DFT results

- zircon-type VLaO4, uniaxial strain ε = -1% along [100]: SevenNet-l3i5 (machine-learned potential) atomic volume 15.5 Å³ per atom; vs lab value: unstrained VLaO4 (P21/c): volume 13.91 Å³/atom (diffraction)